First-principles data

HSE06+D3 run on C4F6 in R-3m, at 6 GPa finished: lattice constant a = 6.990 Å, lattice constant c = 7.541 Å, density = 2.530 g/cm³, mean distance to the nearest neighbour = 1.307 Å, shortest distance from F to its first shell of neighbours = 1.338 Å, longest distance from F to its first shell of neighbours = 1.338 Å
DFT-PBEsol run on KPuCO5 in P63/mmc finished: lattice constant a = 5.050 Å, lattice constant c = 10.14 Å, density = 5.564 g/cm³, mean distance to the nearest neighbour = 1.695 Å; vs experimental value: a = 5.09, c = 9.83 Å (hexagonal, single crystal)
PBE+U run on Eu3GaP3 in Cmce finished: lattice constant a = 18.65 Å, lattice constant b = 6.363 Å, lattice constant c = 12.33 Å; vs experimental value: a = 18.543, b = 6.335, c = 12.276 Å (diffraction, on the paper's own axes)
DFT-PBEsol run on Mo15Co in Pm-3m, +0.75% uniaxial strain along [111] finished: lattice constant a = 6.231 Å, density = 10.28 g/cm³, mean distance to the nearest neighbour = 2.692 Å, shortest distance from Co to its first shell of neighbours = 2.693 Å, longest distance from Co to its first shell of neighbours = 2.717 Å, mean transverse strain = -0.242 %
DFT-r2SCAN run on In3Ga4Sb3As4 in R3m, at 6 GPa finished: lattice constant a = 4.156 Å, lattice constant c = 71.70 Å, density = 5.984 g/cm³, mean distance to the nearest neighbour = 2.500 Å, shortest distance from In to its first shell of neighbours = 2.556 Å, longest distance from In to its first shell of neighbours = 2.751 Å
r2SCAN+D3(BJ) run on InGa7Se7S in P3m1, +3% biaxial strain in the (0001) plane finished: lattice constant a = 3.875 Å, lattice constant c = 31.65 Å, density = 4.791 g/cm³, mean distance to the nearest neighbour = 2.481 Å, shortest distance from In to its first shell of neighbours = 2.609 Å, longest distance from In to its first shell of neighbours = 2.612 Å
DFT-r2SCAN run on SrNiCuZn in R3m finished: lattice constant a = 4.187 Å, lattice constant c = 15.70 Å, density = 5.753 g/cm³, mean distance to the nearest neighbour = 2.559 Å
DFT-PBEsol run on Gd2Mn2O7 in C2/m, -2.4% uniaxial strain along [100] finished: lattice constant a = 6.976 Å, lattice constant b = 9.179 Å, lattice constant c = 5.061 Å, density = 5.616 g/cm³, mean distance to the nearest neighbour = 1.854 Å, shortest distance from Gd to its first shell of neighbours = 2.256 Å